Simulation summary

Formula, Space group, experimental value, Functional, Result
BaTaS3, P63/mmc, volume 23.31 Å³/atom (diffraction), r2SCAN meta-GGA, cell volume per atom 23.7 Å³ per atom
LiCuSe, #129, -, r2SCANh, net spin moment 0.00 μB/atom
Ba2MnNbO6, #139, -, r2SCAN meta-GGA, net spin moment 0.00 μB/atom
MgCd2Tl, #139, -, r2SCAN meta-GGA, net spin moment 0.00 μB/atom
LiYSiO4, I-4, -, r2SCAN meta-GGA, net spin moment 0.00 μB/atom
ZrIrSi, #62, -, DFT (PBE), net spin moment 0.00 μB/atom
AsClF4, #59, -, rev-vdW-DF2, calculated band-gap energy 3.40 eV
Os2FeSi, #225, -, r2SCAN meta-GGA, E_form -0.16 eV/atom
KAgCl2 (potassium dichloroargentate), #186, -, HSE06 hybrid DFT, calculated lowest direct bandgap 4.17 eV
Rh3Te2, Cmcm, -, DFT (PBE), crystallographic density Dx 10.18 g/cm^3; energy above the convex hull of competing phases 22 meV per atom; E_coh per atom 4.64 eV/atom; D(EF) 0.70 per eV per atom
Ag2CdSe2, P21, -, r2SCAN+rVV10, B0 54 GPa
MoSi2N4, #194, -, r2SCAN meta-GGA, crystallographic density Dx 4.73 g/cm^3; energy above the convex hull of competing phases -58 meV per atom; E_coh per atom 5.97 eV/atom